Simulation summary

evGW0@r2SCAN predicts that Ba2FN (space group R-3m) (at 2 GPa) has a theoretical direct gap Eg,dir of 1.919 eV.

HSE06+D3(BJ) predicts that α-Bi2O5Se (+3% biaxial strain in the (001) plane) has a theoretical direct gap Eg,dir of 4.342 eV.

HSE06 hybrid DFT predicts that InO8W2Y (space group P-3m1) has a theoretical direct gap Eg,dir of 5.207 eV.

B1WC gives cubic AgCl6Cs2In a theoretical direct gap Eg,dir of 2.224 eV.

When InP (P63mc) is measured, the band gap is 1.42 eV (nanostructure, 300 K, photoluminescence). optB88-vdW gives wurtzite InP (space group P63mc) a theoretical direct gap Eg,dir of 0.338 eV.

rMS-RPBEl predicts that Sr2ZrTiO6 (space group C2/m) (-0.8% biaxial strain in the (001) plane) has a theoretical direct gap Eg,dir of 2.931 eV.

When BN (hexagonal (h-BN), P63/mmc) is measured, the smallest direct gap is 6.45 eV (film, doped, 300 K, photocurrent excitation spectroscopy). sX-LDA gives rhombohedral BN (+2% uniaxial strain along [11-20], other dimensions held) a theoretical direct gap Eg,dir of 5.807 eV.

HISS+SOC predicts that HfPt3S8 (space group P-3m1) (+3% biaxial strain in the (0001) plane, other dimensions held) has a theoretical direct gap Eg,dir of 2.058 eV.

GW (G0W0 from r2SCAN) gives MoSTe (space group R3m) (+1% biaxial strain in the (0001) plane) a theoretical direct gap Eg,dir of 1.724 eV.

r2SCAN-L predicts that SrCaO4 (space group C2) (+3% biaxial strain in the (001) plane, other dimensions held) has a theoretical direct gap Eg,dir of 3.337 eV.

HSE06 hybrid DFT predicts that ILaTe (space group P4/nmm) has a theoretical direct gap Eg,dir of 1.232 eV.

DSH predicts that Cl2FLu (space group C2/c) (at 12 GPa) has a theoretical direct gap Eg,dir of 7.803 eV.

In the lab, PSi (Cmc21) at ambient pressure shows a band gap of 1.71 eV. GW (G0W0 from HSE06) gives PSi (space group R-3m) (at 3 GPa) a theoretical direct gap Eg,dir of 2.704 eV.

HSE06 hybrid DFT gives AlGaO2S2Zn (space group C2) (-1% biaxial strain in the (001) plane) a theoretical direct gap Eg,dir of 2.800 eV, an energy difference ΔE with respect to the unstrained lattice of 1.794 meV atom⁻¹ and a mean in-plane normal stress in the tension-positive convention of -1.757 GPa.

r2SCAN0 predicts that InN6Sc5 (space group P2/m) has a theoretical direct gap Eg,dir of 2.533 eV.

HISS predicts that CGe3O8 (space group P1) (on the lattice of Si3CO8) has a theoretical direct gap Eg,dir of 7.434 eV.